{"compound": "LiScNiPb", "space_group": "F-43m", "method": "mBEEF", "remark": "doubtful", "conduction-band effective mass [m_0]": 1.02}
{"compound": "Al4NAs2P", "space_group": "I-4", "method": "LDA", "remark": "without LO-TO splitting", "highest Γ-point phonon frequency [cm^-1]": 591}
{"compound": "CdSb-type zinc monoarsenide", "system": "P = 4 GPa", "observed": "ZnAs (Pbca) at ambient pressure: volume = 19.49 Å³/atom (300 K, diffraction)", "method": "r²SCAN", "mean atomic volume [Å³/atom]": 18.5}
{"compound": "Co2SbAsS2", "space_group": "P21", "system": "+3% strain along [001], no Poisson relaxation", "method": "GGA-PBEsol", "remark": "without LO-TO splitting", "highest Γ-point phonon frequency [cm^-1]": 374}
{"compound": "CaZrIr", "space_group": "P4/nmm", "method": "GGA-PBEsol", "lowest Γ-point phonon frequency excluding acoustic modes (imaginary reported as negative) [cm^-1]": 80.30}
{"compound": "ZrTi3N2", "space_group": "Imma", "system": "P = 8 GPa", "method": "r²SCAN", "lattice parameter a [angstrom]": 6.124, "lattice parameter b [angstrom]": 6.907, "lattice parameter c [angstrom]": 7.253, "calculated density [g cm⁻³]": 5.691, "average nearest-neighbor distance [angstrom]": 2.076, "minimum first-shell distance around Zr [angstrom]": 2.164}
{"compound": "CsRbLi2SnSe4", "space_group": "P2", "method": "r2SCAN+D3(BJ)", "harmonic mean of the directional hole effective masses [m_0]": 1.204}
{"compound": "Hf3STe3Se2", "space_group": "P1", "method": "r2SCAN+D3(BJ)", "mean atomic volume [Å³/atom]": 28.1}
{"compound": "ScGaAl", "space_group": "P4/nmm", "method": "GGA-PBEsol", "E_f [eV per atom]": -0.52}
{"compound": "MgCu2ZrTe4", "space_group": "I-42m", "method": "GGA-PBEsol", "conduction-band effective mass [m_0]": 0.44}
{"compound": "In3NPAs", "space_group": "Imm2", "method": "HSE06", "calculated bandgap [eV]": 0.00}
{"compound": "Zn3HgS2Se2", "space_group": "C2", "method": "GGA-PBEsol", "longitudinal sound velocity v_l (polycrystalline) [km s⁻¹]": 4.198, "shear sound speed (polycrystalline) [km s⁻¹]": 2.132, "Debye temperature Θ_D from the average sound velocity [K]": 253.4}